- MgZn5S3Se3 (space group P3m1): DFT-r2SCAN (remark: doubtful) orientation-averaged phonon thermal conductivity at 300 K 11.60 W/m-K, c-axis lattice thermal conductivity at 300 K 7.988 W/m-K
- MoCoPt2 (space group Cmcm): DFT-r2SCAN computed E_gap 0.00 eV
- BaMn2P2O (space group P4/mmm): DFT-PBEsol D_calc 5.611 g/cc, average distance from each atom to its closest neighbor 2.312 Å, lattice parameter a 3.967 Å, c 6.116 Å, average nearest-neighbor distance at the 4-coordinate P site 2.431 Å
- MoTa2W3 (space group P4/mmm): DFT-PBEsol in-plane ρλ product 8.520 10⁻¹⁶ Ω m², product of resistivity and electron mean free path along the c direction 9.496 10⁻¹⁶ Ω m², νH 0.310, polycrystalline longitudinal elastic wave velocity vl 5.047 km s⁻¹, transverse wave speed cT in a polycrystalline solid 2.647 km s⁻¹, θD^el 348.5 K
- IrRhP2S2 (space group P21): r²SCAN-L volume per atom 15.4 Å^3/atom
- Fr2AsOClF4 (space group I4mm): DFT-r2SCAN (remark: doubtful) directionally averaged hole effective mass (harmonic mean) 5.090 m_0
- Pb2SnNbO6 (space group R3m): DFT-r2SCAN formation energy per atom -1.84 eV atom⁻¹
- AgTl2AlF6 (space group Fm-3m): DFT-r2SCAN volume per atom 15.3 Å^3/atom
- Hf4BN (space group Cmmm): SevenNet-0 (machine-learned potential) formation energy per atom -0.85 eV atom⁻¹
- Sc2AuAg (space group P4/mmm): vdW-DF-cx N(E) within ~0.2 eV of EF 0.778 states/eV per atom, average Fermi velocity 4.165 10⁵ m/s
- tin monotelluride (space group R-3m): SCAN+rVV10 volume per atom 33.3 Å^3/atom [expt.: SnTe (Fm-3m): volume = 31.11 Å³/atom (diffraction)]
- Be2Hg4TeSe5 (space group Cm): DFT-r2SCAN volume per atom 25.5 Å^3/atom
- MgNb2O2F8 (space group C2/m): rVV10 volume per atom 15.9 Å^3/atom
- FePt2Ni (space group P4/mmm), -0.5% isotropic strain within the (001) plane: PET-OMat-S (machine-learned potential) lowest optical phonon frequency at Γ (imaginary shown as negative) 95.56 cm-1
- BaSr3Cl4F4 (space group I4mm): DFT-HSE06 computed E_gap 5.63 eV
- Co2Al2Ge (space group P-3m1): DFT-PBEsol elastic constant C33 301.5 GPa, elastic constant C44 101.7 GPa, νH 0.257, polycrystalline longitudinal elastic wave velocity vl 6.850 km s⁻¹, transverse wave speed cT in a polycrystalline solid 3.918 km s⁻¹, θD^el 548.8 K
- Ga3AlN3P (space group P3m1): DFT-r2SCAN (remark: doubtful) phonon-limited basal-plane resistivity at 300 K 32.38 uOhm cm, phonon contribution to the c-axis resistivity at 300 K 38.02 uOhm cm, total EPC strength λ 0.149, electronic mean free path ℓ at 300 K 47.34 nm
- Cd2Zn3S3Se2 (space group R3m): HISS+SOC computed min. direct gap 2.037 eV, directionally averaged hole effective mass (harmonic mean) 0.417 m_0
- HfPdAgAl (space group F-43m): HISS+SOC lowest optical phonon frequency at Γ (imaginary shown as negative) 99.81 cm-1
- NaInPbO4 (space group I-4): DFT-r2SCAN (remark: without LO-TO splitting) ω_max(Γ) 649 cm-1
- ZrSnS2Te2 (space group P3m1): HSE06+D3(BJ) lowest optical phonon frequency at Γ (imaginary shown as negative) 30.92 cm-1
- Ti2InO (space group P6_3/mmc): SG4 N(E) within ~0.2 eV of EF 0.776 states/eV per atom
- CdI2-type titanium(IV) telluride, +4.5% shear deformation between [1-100] and [0001]: r²SCAN+D3(BJ) average distance from each atom to its closest neighbor 2.756 Å, minimum first-shell distance around Ti 2.756 Å, maximum first-shell bond length around titanium 2.766 Å
- MgHg5Se4Te2 (space group P3m1), -1% isotropic strain within the (0001) plane: PET-MAD-S 1.6 (machine-learned potential) (remark: without LO-TO splitting) ω_max(Γ) 263 cm-1